When unstrained ZnS (sphalerite, F-43m) is measured, the band gap is 3.6 eV (at Γ). Within TASK, zinc-blende ZnS (No. 216) ([111] axis strained uniaxially by +1%) is found to have a calculated lowest direct band-gap energy E_dir of 3.839 eV.
Within vdW-DF2, monoclinic CoCrGe2 (No. 4) ([001] axis strained uniaxially by -3%) is found to have a density of states within about 0.2 eV of the Fermi energy of 0.723 states/eV per atom, a spin polarization ratio near the Fermi energy of -5.70 % and a largest local magnetic moment (spin contribution) of 1.002 μB.
Ta2NbCo2 (P4/mbm) was studied in DFT-PBE, where its largest local magnetic moment (spin contribution) equals 0.000 μB.
Experimentally, KSnSb (P63mc) has a volume of 35.89 Å³/atom (diffraction). Within WC, hexagonal KSnSb (No. 186) is found to have a volume per atom of 36 A^3/atom.
In the lab, Gd2O2Se (P-3m1) shows a volume of 17.81 Å³/atom (diffraction). trigonal Gd2O2Se (gadolinium oxyselenide) (No. 164) was studied in SevenNet-l3i5+D3(BJ) (machine-learned potential), where its volume per atom equals 18 A^3/atom.
Experiment gives Nb2O5 (C2/c) a volume of 11.91 Å³/atom (diffraction). Within AM05, orthorhombic Nb2O5 (niobium pentoxide) (No. 59) is found to have a volume per atom of 14 A^3/atom.
rhombohedral Ga2PSb (No. 160) (at the lattice parameters of Ga2AsSb) was studied in PET-OMAD-S (machine-learned potential) (remark: without LO-TO splitting), where its highest Γ-point phonon frequency equals 315 cm-1.
Measurements on KO3Cl (P21/m) find a volume of 17.05 Å³/atom (diffraction). Within SevenNet-l3i5 (machine-learned potential), high-pressure rhombohedral KO3Cl is found to have a volume per atom of 18 A^3/atom.
Within rVV10, trigonal Cu2MgSiO4 (No. 164) (remark: doubtful) is found to have a density of states within about 0.2 eV of the Fermi energy of 0.349 states/eV per atom.
rhombohedral Li2TiWO6 (No. 146) (P = 3 GPa) was studied in DFT-PBE, where its calculated E_gap equals 3.6 eV.
monoclinic Cs2Co2Ga2O7 (No. 12) was studied in DFT-r2SCAN, where its magnetic moment per atom equals 0.0 Bohr magnetons per atom.
Within rigid-ion Morse (force field), rhombohedral MgZnO2 (No. 160) ((0001) in-plane biaxial strain of +1.6%) is found to have a volume per atom of 12 A^3/atom.
Within GFN1-xTB (tight binding), trigonal InAl2As3 (No. 156) is found to have a volume per atom of 23 A^3/atom.
Within DFT (LDA), In5AlPSb5 (Cm) is found to have a shortest P–neighbor distance in the first coordination shell of 2.552 Å and a distance from phosphorus to the furthest atom in its first coordination sphere of 2.621 Å.
tetragonal Zr2SnSiO8 (No. 119) ((001) in-plane biaxial strain of +2%, no out-of-plane cell relaxation) was studied in DFT-PBEsol, where its calculated lowest direct band-gap energy E_dir equals 3.095 eV.
In experiments on MoS2 (R3m), the volume is 17.61 Å³/atom (diffraction). rhombohedral molybdenum disulfide was studied in PET-OMAD-S+D3(BJ) (machine-learned potential), where its volume per atom equals 16 A^3/atom.